Simulation summary

Ba8Mo8O23 (space group P4/mmm) by r2SCAN -> bulk modulus 165 GPa
TcRu3 (space group Pmm2) by r2SCAN -> volume 13.7 Å³ per atom
As2Au5Ti2 (space group Cmcm) by r2SCAN+rVV10 -> density 12.92 g/cm³, energy above competing phases 44 meV/atom, cohesive energy 4.33 eV/atom, states at Fermi level 0.48 per eV per atom
Zr2Te3F2 (space group P21/c) by r2SCAN+rVV10 -> magnetic moment 0.00 μB per atom
KBa5Hf4OsReO18 (space group P2/m) by r2SCAN -> formation energy -3.07 eV per atom
OSeW (space group Pmm2) by r2SCAN+rVV10 -> magnetic moment 0.00 μB per atom
CuLiMn3Se4 (space group P-42m) by HSE06 -> calculated least direct gap 2.50 eV
MgSb2SiTe6 (space group P-3) by r2SCAN+rVV10 -> volume 31.3 Å³ per atom
Ge3Rh3Ta (space group Ia-3d) by r2SCAN -> volume 15.9 Å³ per atom
CaFO3V (space group Pcca) by r2SCAN -> density 3.54 g/cm³, energy above competing phases 83 meV/atom, cohesive energy 5.78 eV/atom
PSbZr2 (20-21) (space group P63/mmc) by r2SCAN -> surface energy 1.42 J/m²
CsLiCl2 (space group P4/nmm) by PBE0 -> calculated least direct gap 7.36 eV, density 3.02 g/cm³, energy above competing phases 13 meV/atom
Ba2CaRuSb3 (space group P-1) by r2SCAN -> volume 33.0 Å³ per atom
Mo2Se5 (space group P1) by r2SCAN+rVV10 -> magnetic moment 0.00 μB per atom
CaGeMn2N4 (space group Pc) by r2SCAN -> density 4.57 g/cm³, energy above competing phases 160 meV/atom, cohesive energy 4.48 eV/atom
Mg3O20Si5V7 (100) (space group C2/m) by r2SCAN+U (remark: may be polar) -> surface energy 2.10 J/m²
Mg4Sr (space group P4/nmm), no spin by r2SCAN -> density 2.11 g/cm³, cohesive energy 1.75 eV/atom, states at Fermi level 0.359 per eV per atom
Pt2Te5Y2 (space group P-1) by r2SCAN+rVV10 -> density 7.45 g/cm³, energy above competing phases 99 meV/atom, cohesive energy 4.73 eV/atom, states at Fermi level 0.22 per eV per atom
Ti2NiB3 (space group Pmmm), (109) surface, no spin by r2SCAN -> work function 4.45 eV
Rb2GeF6 (rubidium hexafluorogermanate) (space group Immm) by r2SCAN -> shear modulus 7 GPa, Young's modulus 20 GPa
CdSnTe4Tl2 (space group I-42m) by r2SCAN+rVV10 -> calculated least direct gap 0.74 eV
Au2Mn2O5 (space group P2/c) by r2SCAN+U (remark: the magnetic order is undecided) -> largest atomic moment 2.88 μB, magnetisation 0.00 T, size of the spin polarisation at Fermi level 0.00 %, lead of parallel spins over the best other order -2 meV per magnetic atom
MgGeO3 (magnesium metagermanate) (space group C2221) by r2SCAN -> bulk modulus 67 GPa; vs lab value: MgGeO3 (ilmenite, R-3): bulk modulus 195 GPa
F6TiZr (space group Fm-3m) by r2SCAN+U -> formation energy -3.77 eV per atom